Compound; Symmetry; System; Method; Remark; Result; experimental value
monoclinic Bi₄In₇S₁₈Tl; Pm; -; HSE06+D3; -; "theoretical least direct gap 2.42 eV; density 5.94 g/cm³; energy above competing phases 19 meV/atom"; -
orthorhombic GaO₃Y; Pna2₁; NSP calculation; hybrid DFT (HSE06); -; "theoretical least direct gap 4.87 eV; density 5.12 g/cm³"; -
π-GeS; P2₁3; -; r²SCAN+rVV10; -; theoretical least direct gap 1.59 eV; GeS (Pnma): smallest direct gap 1.6 eV (single crystal, room-temperature absorption)
CdIn2O2Br4; P21/c; -; hybrid DFT (HSE06); -; "theoretical least direct gap 3.58 eV; theoretical band gap with spin-orbit coupling 3.51 eV"; -
Ag2MgSiTe4; I-42m; -; r²SCAN+rVV10; -; theoretical least direct gap 0.97 eV; -
cubic Ni₂O₇Tb₂; Fd3̄m; -; hybrid DFT (HSE06); 4f levels left out; theoretical least direct gap 1.75 eV; -
monoclinic AlGaLi₂S₅Zn; P2₁; -; hybrid DFT (HSE06); -; theoretical least direct gap 4.10 eV; -
Cs2Y10Ta2O21; P21/m; -; hybrid DFT (HSE06); -; theoretical least direct gap 4.36 eV; -
orthorhombic ordered Ga₀.₂Al₀.₈As; Cmc2₁; -; hybrid DFT (HSE06); -; "theoretical least direct gap 2.32 eV; theoretical band gap with spin-orbit coupling 2.05 eV"; -
tetragonal Cl₂I₄Na₂Th; P4₂/mnm; -; hybrid DFT (HSE06); -; theoretical least direct gap 3.94 eV; -
Ca2La2NiO7; C2; -; hybrid DFT (HSE06); -; "theoretical least direct gap 3.16 eV; theoretical band gap with spin-orbit coupling 2.98 eV"; -
orthorhombic La₂SiTe₃Th; P2₁2₁2₁; -; hybrid DFT (HSE06); -; theoretical least direct gap 0.44 eV; -